DFT results

With r2SCAN+rVV10, we obtain for MoPtSe4 (P2/m) a density of states within about 0.2 eV of the Fermi energy of 0.593 states/eV per atom.

With GGA-PBE, we obtain for a nanosheet of ReSSe (remark: doubtful: it includes the strain energy of another functional's geometry) a ΔH_f of -0.30 eV per atom.

Calculations on rock salt ScN (Fm-3m) (uniaxial [110] strain of -3.6%, laterally clamped) with RPBE yield a density of states within about 0.2 eV of the Fermi energy of 0.022 states/eV per atom, a strain energy E_s of 20.49 meV/atom and a uniaxial stress σ (positive in tension) of -15.68 GPa.

With revPBE+D3(BJ), we obtain for Mg2ZnO3 (P-3m1) (+1% axial strain in the [0001] direction) a conduction-band effective mass of 0.31 m0.

Calculations on Cd2Hg3ZnTe6 (P3m1) (10% unlike-species pairs, P3m1 ordering) with PET-OMAD-S (machine-learned potential) yield an atomic volume of 33.4 Å³ per atom.

Calculations on Mo2TaNbO8 (Cmm2) (-4.5% isotropic strain within the (001) plane) with DFT-LDA yield a density of states within about 0.4 eV of the Fermi energy of 0.401 states/eV per atom and a mean in-plane stress σ_∥ (positive = tensile) of -15.15 GPa.

Calculations on a sheet of HfNI (+2% biaxial strain in its plane) with GGA-PBE yield an electron affinity (EA) of 4.22 eV.

With GGA-PBEsol, we obtain for Cs2HfCl6 (Fm-3m) (-1.5% isotropic strain within the (110) plane) a strain energy E_s of 1.264 meV/atom and a mean in-plane stress σ_∥ (positive = tensile) of -0.359 GPa.

With GGA-PBE, we obtain for a sheet of SbGaSe2Te a density of states within about 0.2 eV of the Fermi energy of 0.314 states/eV per atom.

With rev-vdW-DF2, we obtain for HgZnS2 (P-3m1) a conduction-band effective mass of 0.08 m0.

Calculations on NdSn2Pb (P4/mmm) with DFT-LDA yield a total magnetic moment per atom of 0.90 μB per atom.

Calculations on SnGe (R-3m) (+1.5% biaxial strain in the (0001) plane) with DFT-LDA yield a calculated bandgap energy of 0.00 eV.

Calculations on Li2SrTa2S7 (I4/mmm) with GGA-PBE (remark: without LO-TO splitting) yield a top zone-centre optical mode of 388 1/cm.

With GGA-PBE, we obtain for CsBiF6 (R-3) (+1.8% shear strain between [1-100] and [0001]) a calculated minimum direct band gap of 2.923 eV.

Calculations on AlB3Sb4 (Pmm2) with r2SCAN+D3(BJ) yield a calculated bandgap energy of 0.00 eV.

Experiment gives unstrained La3Tl (Pm-3m) a volume of 32.39 Å³/atom (diffraction). With GGA-PBEsol, we obtain for La3Tl (Pm-3m) (+1% isotropic strain within the (001) plane) an atomic volume of 30.9 Å³ per atom.

When PbS (Fm-3m) is measured, the formation enthalpy is -98.32 kJ/mol (single crystal, 298.15 K). Calculations on galena (PbS) (Fm-3m) with r²SCAN yield a ΔH_f of -0.70 eV per atom.

Calculations on KLaCrO3 (Imm2) with HSE (remark: not the ground state) yield a total magnetic moment per atom of 0.67 μB per atom.

Calculations on MnGa2S4 (I-4) (ferromagnetic configuration) with AM05 (remark: doubtful: it includes the strain energy of another functional's geometry) yield a ΔH_f of -0.58 eV per atom.

With r2SCAN+D3(BJ), we obtain for Au4Ga4SSe7 (P3m1) an atomic volume of 25.6 Å³ per atom.

Experimentally, KNbO3 (orthorhombic perovskite, Amm2) has a highest zone-centre phonon of 600 cm⁻¹ (ceramic, 300 K, Raman). With GGA-PBEsol, we obtain for KNbO3 (C2/m) (remark: without LO-TO splitting) a top zone-centre optical mode of 733 1/cm.

With r²SCAN, we obtain for Ti7CoSi8 (Pm) a density of states within about 0.4 eV of the Fermi energy of 0.533 states/eV per atom.

In experiments on CaS (Fm-3m), the highest zone-centre phonon is 232 cm⁻¹ (infrared spectroscopy). Calculations on rock salt CaS with revPBE+D3(BJ) (remark: without LO-TO splitting) yield a top zone-centre optical mode of 244 1/cm.

With GGA-PBEsol, we obtain for PbB2SnO6 (R-3) a unit-cell parameter a of 4.979 Å, a c of 16.90 Å, a mass density of 6.091 g/cm3 and an average nearest-neighbor distance ⟨d_NN⟩ of 1.566 Å.

Experiment gives MgZnO2 (alloy, P63mc) a band gap of 4.5 eV (film). With PBE+D3(BJ), we obtain for MgZnO2 (Cm) a calculated minimum direct band gap of 1.867 eV.

In the lab, unstrained BaTiO3 (Pm-3m) shows a volume of 12.87 Å³/atom (diffraction). With rigid-ion Morse (force field), we obtain for cubic BaTiO3 (Pm-3m) (+1.5% isotropic strain within the (110) plane) an atomic volume of 13.1 Å³ per atom.

Calculations on BAl3N4 (Cm) with SCAN yield a calculated bandgap energy of 4.09 eV.

With DFT-LDA, we obtain for W4Se7Te (Cm) (+1.2% isotropic strain within the (100) plane) (remark: doubtful) a conduction-band effective mass of 0.47 m0.

With HSE06@PBE, we obtain for a nanosheet of Sb2S3 an electron affinity (EA) of 3.92 eV.

With SCAN, we obtain for Ce (P63/mmc) a density of states within about 0.4 eV of the Fermi energy of 2.245 states/eV per atom.

When CsBe2BO3F2 (R32) at ambient pressure is measured, a = 4.439, c = 21.125 Å (single crystal). Calculations on CsBe2BO3F2 (R32) (at 5 GPa) with r²SCAN yield a unit-cell parameter a of 4.442 Å, a c of 19.38 Å, a mass density of 3.727 g/cm3, an average nearest-neighbor distance ⟨d_NN⟩ of 1.594 Å and an average of the 6 shortest interatomic distances from the Cs site of 2.825 Å.

With r²SCAN, we obtain for Hf3TiS8 (P2/m) a harmonic mean of the directional hole effective masses of 0.594 m0.